Computed values

CaZn5O6 (P3m1) by MACE-MPA-0 (machine-learned potential) (remark: without LO-TO splitting) => highest-frequency Γ mode without LO–TO splitting 548 cm-1
Ga4P3As (P-4m2), on the lattice of In4P3As by DFT-r2SCAN (remark: without LO-TO splitting) => highest-frequency Γ mode without LO–TO splitting 292 cm-1
La2YLuO6 (Pm) by SevenNet-l3i5 (machine-learned potential) (remark: without LO-TO splitting) => highest-frequency Γ mode without LO–TO splitting 539 cm-1
MgGeSn2N4 (I-4) by PET-MAD-S 1.6 (machine-learned potential) (remark: without LO-TO splitting) => highest-frequency Γ mode without LO–TO splitting 682 cm-1
LiAgCl2 (R-3m), -1.6% uniaxial strain along [1-100] by DFT-PBEsol (remark: without LO-TO splitting) => highest-frequency Γ mode without LO–TO splitting 279 cm-1
Al6P5As (Cm) by GFN1-xTB (tight binding) (remark: without LO-TO splitting) => highest-frequency Γ mode without LO–TO splitting 404 cm-1
fluorite-type CoSi2 (Fm-3m), -1.2% biaxial strain in the (001) plane by DFT-PBE (remark: without LO-TO splitting) => highest-frequency Γ mode without LO–TO splitting 339 cm-1
Li2HfMoO6 (C2) by DFT-PBE (remark: without LO-TO splitting) => highest-frequency Γ mode without LO–TO splitting 737 cm-1
tetragonal PbTiO3, +4.5% uniaxial strain along [110] by DFT-PBEsol (remark: doubtful; without LO-TO splitting) => highest-frequency Γ mode without LO–TO splitting 605 cm-1; vs lab value: unstrained PbTiO3 (tetragonal, P4mm): highest zone-centre phonon 794 cm⁻¹ (single crystal, A1(LO3) mode, Raman)
AuInI4 (C2/m) by MACE-MPA-0+D3(BJ) (machine-learned potential) (remark: without LO-TO splitting) => highest-frequency Γ mode without LO–TO splitting 140 cm-1
InGaAs2 (P3m1), on the lattice of InGaSb2 by PET-OMat-S (machine-learned potential) (remark: without LO-TO splitting) => highest-frequency Γ mode without LO–TO splitting 168 cm-1
NiFe (Pm-3m), at 7.5 GPa by DFT-PBE (remark: without LO-TO splitting) => highest-frequency Γ mode without LO–TO splitting 227 cm-1
PtCoNi6 (R-3m) by SevenNet-l3i5 (machine-learned potential) (remark: without LO-TO splitting) => highest-frequency Γ mode without LO–TO splitting 251 cm-1
hexagonal GaN, -2% uniaxial strain along [0001] by DFT-PBEsol (remark: without LO-TO splitting) => highest-frequency Γ mode without LO–TO splitting 695 cm-1; vs lab value: unstrained GaN (P63mc): highest zone-centre phonon 692 cm⁻¹ (300 K, inelastic x-ray scattering)
As2Sb2S3Te3 (Cm) by PET-OMat-S+D3(BJ) (machine-learned potential) (remark: without LO-TO splitting) => highest-frequency Γ mode without LO–TO splitting 251 cm-1
MgZnSe2 (P3m1), +1.6% biaxial strain in the (0001) plane by PET-MAD-S 1.6 (machine-learned potential) (remark: without LO-TO splitting) => highest-frequency Γ mode without LO–TO splitting 286 cm-1